crystal & space group & experiment & functional & volume per atom [Å3/atom] \\
\hline
SiO$_{2}$ (silicon(IV) oxide) & I4/mmm & SiO2 (P3221): volume 12.55 Å³/atom (diffraction) & Vashishta (force field) & 17.4 \\